Compound  Space group  Case  Theory  Result  expt.
InGaAsSb  No. 6  -  r²SCAN  lattice constant a 7.499 Å; lattice constant b 4.327 Å; lattice constant c 7.524 Å; density 5.500 g/cm³; mean distance to the nearest neighbour 2.585 Å; β of the conventional cell 109.5 °  -
K3FeTi7O17  Cm  -  PBE+U  lattice constant a 15.88 Å; lattice constant b 3.840 Å; lattice constant c 12.17 Å; β of the conventional cell 95.80 °  -
ordered AlAs₀.₄Sb₀.₆  No. 119  +1% biaxial strain in the (001) plane  GGA-PBEsol  lattice constant a 4.271 Å; lattice constant c 29.50 Å; density 4.012 g/cm³; mean distance to the nearest neighbour 2.571 Å; shortest distance from Sb to its first shell of neighbours 2.647 Å; longest distance from Sb to its first shell of neighbours 2.650 Å  -
Na₃Cl₂Br  No. 187  -1.5% biaxial strain in the (0001) plane  GGA-PBEsol  lattice constant a 3.885 Å; lattice constant c 10.58 Å; density 2.640 g/cm³; mean distance to the nearest neighbour 2.829 Å; shortest distance from Cl to its first shell of neighbours 2.804 Å; longest distance from Cl to its first shell of neighbours 2.854 Å  -
strontium titanium ruthenium oxide Sr₂TiRuO₆  No. 123  -0.75% biaxial strain in the (001) plane  GGA-PBE  lattice constant a 5.568 Å; lattice constant c 3.906 Å; density 5.761 g/cm³; mean distance to the nearest neighbour 2.115 Å; shortest distance from O to its first shell of neighbours 1.949 Å; longest distance from O to its first shell of neighbours 1.988 Å  -
disilicon dinitride oxide  No. 36  -4.5% biaxial strain in the (010) plane  GGA-PBEsol  lattice constant a 8.529 Å; lattice constant b 5.619 Å; lattice constant c 4.649 Å; density 2.987 g/cm³; mean distance to the nearest neighbour 1.652 Å; shortest distance from O to its first shell of neighbours 1.620 Å  Si2N2O (Cmc21): a = 8.843, b = 5.473, c = 4.835 Å (on the paper's own axes); unstrained Si2N2O (sinoite, Cmc21): density = 2.84 g/cm³ (calculated density)
ordered Sn₀.₂₅Ge₀.₁₂₅Si₀.₆₂₅  No. 111  -  r²SCAN  lattice constant a 5.735 Å; lattice constant c 5.781 Å; density 3.935 g/cm³; mean distance to the nearest neighbour 2.445 Å  -
ordered AlP₀.₅As₀.₅  No. 160  -2.4% biaxial strain in the (0001) plane  GGA-PBEsol  lattice constant a 3.847 Å; lattice constant c 19.58 Å; density 3.174 g/cm³; mean distance to the nearest neighbour 2.372 Å; shortest distance from P to its first shell of neighbours 2.360 Å; longest distance from P to its first shell of neighbours 2.366 Å  -
MoPt intermetallic  No. 187  -  GGA-PBEsol  lattice constant a 2.779 Å; lattice constant c 4.482 Å; density 16.12 g/cm³; mean distance to the nearest neighbour 2.756 Å; shortest distance from Pt to its first shell of neighbours 2.756 Å; longest distance from Pt to its first shell of neighbours 2.779 Å  MoPt (phase not stated): density = 15.7 g/cm³ (approximate)
SrSbP  P4/nmm  -  r²SCAN  lattice constant a 4.446 Å; lattice constant c 8.823 Å; density 4.577 g/cm³; mean distance to the nearest neighbour 2.657 Å; shortest distance from Sr to its first shell of neighbours 3.042 Å; longest distance from Sr to its first shell of neighbours 3.317 Å  -
27R-SiC  R3m  -  GGA-PBEsol  lattice constant a 3.080 Å; lattice constant c 68.04 Å; density 3.216 g/cm³; mean distance to the nearest neighbour 1.886 Å; shortest distance from C to its first shell of neighbours 1.885 Å; longest distance from C to its first shell of neighbours 1.895 Å  a = 3.08, c = 68 Å (27R), density = 3.21 g/cm³ (27R)
platinum palladium nickel silicide Pt₂PdNiSi₄  No. 6  -  GGA-PBEsol  lattice constant a 5.438 Å; lattice constant b 3.524 Å; lattice constant c 5.871 Å; density 9.853 g/cm³; mean distance to the nearest neighbour 2.373 Å; β of the conventional cell 90.25 °  -
bismuth phosphide BiP₆  No. 12  +1.5% uniaxial strain along [001]  GGA-PBEsol  lattice constant a 10.72 Å; lattice constant b 3.464 Å; lattice constant c 8.604 Å; density 5.045 g/cm³; mean distance to the nearest neighbour 2.355 Å; shortest distance from P to its first shell of neighbours 2.233 Å  -
strontium titanium zirconium oxide Sr₂TiZrO₆  No. 225  -  GGA-PBEsol  lattice constant a 8.024 Å; density 5.276 g/cm³; mean distance to the nearest neighbour 2.137 Å  -
ordered Hg₀.₅Zn₀.₅S  No. 156  -  GGA-PBE  lattice constant a 4.023 Å; lattice constant c 20.08 Å; density 5.841 g/cm³; mean distance to the nearest neighbour 2.442 Å; shortest distance from S to its first shell of neighbours 2.349 Å; longest distance from S to its first shell of neighbours 2.563 Å  -
yttrium niobate  No. 115  at 6 GPa  GGA-PBEsol  lattice constant a 3.527 Å; lattice constant c 5.266 Å; density 6.230 g/cm³; mean distance to the nearest neighbour 2.084 Å; shortest distance from Y to its first shell of neighbours 2.156 Å; longest distance from Y to its first shell of neighbours 2.156 Å  YNbO4 (β-fergusonite, C2/c) at ambient pressure: density = 5.57 g/cm³ (calculated from cell)
ordered Ge₀.₂₅Si₀.₇₅  No. 156  -0.8% uniaxial strain along [0001]  GGA-PBE  lattice constant a 3.907 Å; lattice constant c 6.395 Å; density 3.081 g/cm³; mean distance to the nearest neighbour 2.382 Å; shortest distance from Si to its first shell of neighbours 2.370 Å; longest distance from Si to its first shell of neighbours 2.429 Å  -
germanium dioxide  No. 9  -1.5% biaxial strain in the (001) plane  GGA-PBE  lattice constant a 5.120 Å; lattice constant b 8.897 Å; lattice constant c 8.700 Å; density 3.508 g/cm³; mean distance to the nearest neighbour 1.759 Å; shortest distance from Ge to its first shell of neighbours 1.754 Å  unstrained GeO2 (α): density = 6.239 g/cm³
silver aluminum indium oxide Ag₆Al₅InO₁₂  No. 162  -  GGA-PBEsol  lattice constant a 5.104 Å; lattice constant c 12.24 Å; density 6.549 g/cm³; mean distance to the nearest neighbour 1.976 Å  -
GdNi₂Ga₉ intermetallic  No. 191  -  PBE+U  lattice constant a 8.028 Å; lattice constant c 3.774 Å  -
WMo2  C2/m  -  GGA-PBEsol  lattice constant a 9.411 Å; lattice constant b 4.440 Å; lattice constant c 5.430 Å; density 13.47 g/cm³; mean distance to the nearest neighbour 2.714 Å; β of the conventional cell 125.2 °  -
Sr2HfFeO6  Fm-3m  no spin  GGA-PBE  lattice constant a 7.903 Å; density 6.802 g/cm³; mean distance to the nearest neighbour 2.089 Å  -
ScAl3N4  Pm-3m  -  GGA-PBEsol  lattice constant a 4.188 Å; density 4.114 g/cm³; mean distance to the nearest neighbour 2.094 Å  -
cadmium fluoride  No. 136  -2.4% biaxial strain in the (001) plane  GGA-PBEsol  lattice constant a 4.997 Å; lattice constant c 3.603 Å; density 5.551 g/cm³; mean distance to the nearest neighbour 2.186 Å; shortest distance from Cd to its first shell of neighbours 2.186 Å; longest distance from Cd to its first shell of neighbours 2.250 Å  unstrained CdF2 (Fm-3m): density = 6.33 g/cm³ (298 K)